LuBi₂O₄I (P4/mmm) | r2SCAN+rVV10 | E_f -2.12 eV per atom
PdSbPo (P2₁3) | r2SCAN | E_f -0.29 eV per atom
Tm₄IrHg₃ (P4/mmm) | r2SCAN | E_f -0.69 eV per atom
SrCdO₂ (R3̄m) | HSE06 | E_f -1.88 eV per atom
CaGaSiN₃ (Cm) | HSE06 | E_f -1.02 eV per atom
Na3TiPt2 (P4/mmm) | r2SCAN | E_f -0.46 eV per atom
Ti2Ag2Al (I4/mmm) | r2SCAN | E_f -0.08 eV per atom
RhPdPb₄ (I422) | r2SCAN | E_f -0.15 eV per atom
Zr₃Sb (Pm3̄n) | r2SCAN+rVV10 | E_f -0.50 eV per atom
LiPF₆ (R3̄) | r2SCAN | E_f -2.96 eV per atom; vs measured: formation enthalpy -2296 kJ/mol, or -2.975 eV/atom (298.15 K)
WOCl₄ (I4) | rev-vdW-DF2 | E_f -1.36 eV per atom; vs measured: formation enthalpy -161.7 kcal/mol
PtCuSn2 (P-3m1) | r2SCAN | E_f -0.32 eV per atom
PbAcCuS3 (Cmcm) | r2SCAN | E_f -1.28 eV per atom
AuSb₇Te (P3m1) | r2SCAN | E_f 0.00 eV per atom
YZnSbTe (R3m) | r2SCAN+rVV10 | E_f -0.71 eV per atom
Ba₃GeS₄ (Cm) | r2SCAN | E_f -1.80 eV per atom